{"formula": "TiSi3C4", "sg": "P3m1", "xc": "GGA-PBE", "lowest zone-centre optic mode frequency (negative when imaginary) [cm⁻¹]": 111.2}
{"formula": "Ni2Al", "sg": "P-3m1", "case": "+4.5% uniaxial strain along [11-20]", "xc": "EAM (force field)", "average volume per atom [Å^3/atom]": 11}
{"formula": "GeBi2S2Te2", "sg": "I-4m2", "xc": "PET-MAD-S 1.6 (machine-learned potential)", "lowest zone-centre optic mode frequency (negative when imaginary) [cm⁻¹]": -166.7}
{"formula": "anatase titania", "case": "+0.75% biaxial strain in the (001) plane", "xc": "GGA-PBEsol", "strain energy [meV atom⁻¹]": 1.080, "mean in-plane stress σ∥ (positive = tensile) [GPa]": 2.170}
{"formula": "high quartz (silicon dioxide)", "xc": "GGA-PBEsol", "remark": "doubtful", "hole eff. mass (directional harmonic avg.) [m0]": 2.965}
{"formula": "monoclinic tungsten(VI) oxide", "sg": "P2_1/c", "case": "+0.8% uniaxial strain along [001]", "xc": "HSE06@PBE", "remark": "doubtful: the cells may differ in a second way, such as a distortion that only some of them made, so their differences needn't come from the stated change", "theoretical VBM–CBM gap [eV]": 2.7, "observed": "unstrained WO3 (monoclinic, P21/c): band gap 2.8 eV"}
{"formula": "Cs4HfSnCl12", "sg": "R-3m", "case": "-1.5% biaxial strain in the (10-10) plane", "xc": "GGA-PBEsol", "unit cell dimension a [Å]": 7.346, "cell parameter along the c axis [Å]": 35.26, "ρ [g/cm^3]": 3.843, "average nearest-neighbor distance [Å]": 2.701, "minimum first-shell distance around Sn [Å]": 2.447, "d_max from Sn to its first coordination shell [Å]": 2.453}
{"formula": "ordered In0.4Al0.6P0.4As0.6", "sg": "Cm", "case": "+0.8% uniaxial strain along [001]", "xc": "GGA-PBE", "unit cell dimension a [Å]": 13.63, "cell parameter along the b axis [Å]": 4.103, "cell parameter along the c axis [Å]": 10.17, "ρ [g/cm^3]": 4.020, "average nearest-neighbor distance [Å]": 2.456, "minimum first-shell distance around Al [Å]": 2.369}
{"formula": "NaI (sodium iodide)", "sg": "P6_3/mmc", "xc": "GW (G₀W₀@PBE)", "theoretical VBM–CBM gap [eV]": 5.8, "observed": "NaI (phase not stated): band gap 5.86 eV (85 K, at zone centre, hydrogenic extrapolation of exciton lines, exciton series limit)"}
{"formula": "CaCd2P2", "sg": "P-3m1", "case": "-2% biaxial strain in the (0001) plane", "xc": "RPBE", "theoretical smallest direct gap [eV]": 1.030, "observed": "unstrained CaCd2P2 (P-3m1): band gap 1.58 eV (powder, photoluminescence)"}
{"formula": "B20 nickel monosilicide", "case": "+4.5% uniaxial strain along [110]", "xc": "PET-OMat-S (machine-learned potential)", "average volume per atom [Å^3/atom]": 12, "observed": "unstrained NiSi (Pnma): volume 12.10 Å³/atom (diffraction)"}
{"formula": "MgBiSbSe4", "sg": "C2/m", "xc": "GGA-PBEsol", "remark": "doubtful: the differences between the cells may be largely numerical noise or rounding", "hole eff. mass (directional harmonic avg.) [m0]": 1.040}
{"formula": "Sc2CuS3Se", "sg": "P-6m2", "case": "+1.5% uniaxial strain along [11-20]", "xc": "GGA-PBEsol", "magnetization M [μB/atom]": 0.0}
{"formula": "AuCuIn4", "sg": "I422", "xc": "PET-OMat-S (machine-learned potential)", "remark": "without LO-TO splitting", "highest optical phonon frequency at Γ [cm⁻¹]": 155}
{"formula": "TiSiC2", "sg": "P63mc", "case": "-3% uniaxial strain along [0001]", "xc": "GGA-PBE", "static relative permittivity": 19}
{"formula": "BaSrNi3F10", "sg": "C2/m", "xc": "PBE+U", "unit cell dimension a [Å]": 18.55, "cell parameter along the b axis [Å]": 5.954, "cell parameter along the c axis [Å]": 7.745, "conventional unit-cell parameter β [deg]": 110.8}
{"formula": "ScYGaN3", "sg": "C2/c", "xc": "PET-MAD-S 1.6 (machine-learned potential)", "lowest zone-centre optic mode frequency (negative when imaginary) [cm⁻¹]": -246.8}
{"formula": "ordered Zn2Ge0.5Si0.5O4", "sg": "I-4", "xc": "GGA-PBEsol", "theoretical VBM–CBM gap [eV]": 2.3}
{"formula": "rhombohedral vanadium(III) oxide", "case": "+1.5% shear strain between [11-20] and [1-100]", "xc": "GGA-PBEsol", "magnetization M [μB/atom]": 0.4}
{"formula": "PtS2 (platinum(IV) sulfide)", "case": "nanosheet, on the lattice of PtSe2", "xc": "GGA-PBE", "theoretical smallest direct gap [eV]": 1.467}
{"formula": "TaSiC2", "sg": "P63mc", "xc": "PW91", "near-Fermi-level density of states (DOS, window half-width ≈ 0.2 eV) [states/eV per atom]": 0.371}
{"formula": "Al2PAs", "sg": "Pm", "case": "+0.8% uniaxial strain along [010]", "xc": "PBE+D3", "theoretical VBM–CBM gap [eV]": 1.3}
{"formula": "NiAs-type RhBi", "sg": "P6_3/mmc", "xc": "PET-OMat-S (machine-learned potential)", "ΔHf [eV/atom]": -0.1}
{"formula": "La2O3", "sg": "P6/mmm", "case": "+2% biaxial strain in the (0001) plane, other dimensions held", "xc": "GGA-PBEsol", "static relative permittivity": 26, "observed": "unstrained La2O3 (P-3m1): static permittivity 30 (approximate value)"}